| crystal | symmetry | system | functional | calculated energy band gap [eV] | expt. |
|---|---|---|---|---|---|
| Zn4S3Se | P3m1 | +1% uniaxial strain along [11-20] | HSE06@PBE | 2.69 | - |
| Mg2GeSiN4 | Pc | at 5 GPa | HSE06@PBE | 5.11 | - |
| GeSn2N4 | P21/m, No. 11 | -1% axial strain in the [001] direction | HSE06@PBE | 1.85 | - |
| AlIn3N4 | R3m, No. 160 | in the In3GaN4 lattice | DFT-HSE06 | 1.05 | - |
| orthorhombic SiSe2 | - | (100) plane strained biaxially by -0.5% | rev-vdW-DF2 | 1.41 | unstrained SiSe2 (phase not stated): band gap = 2.4 eV |
| WSSe | P-6m2 | - | DFT-HSE06 | 1.33 | WSSe (P3m1): optical gap = 1.89 eV (film, 1 layer, 4 K, reflectance contrast and photoluminescence) |
| K3SbAs2Cl2 | Fmm2, No. 42 | at 3 gigapascals | SCAN | 0.00 | - |
| PbI2 | - | two-dimensional structure | DFT-r2SCAN | 2.92 | - |